HSE03 run on hexagonal BN (P6̄m2, hexagonal), biaxially strained by -1.5% in the (0001) plane finished: calculated smallest direct gap = 5.701 eV [expt.: BN (hexagonal (h-BN), P63/mmc): smallest direct gap = 6.4 eV (film, 300 K, photocurrent spectroscopy)]
r²SCAN run on gray antimony (Sb) finished: volume = 31.6 Å³ per atom [expt.: volume = 30.21 Å³/atom (299 K, diffraction)]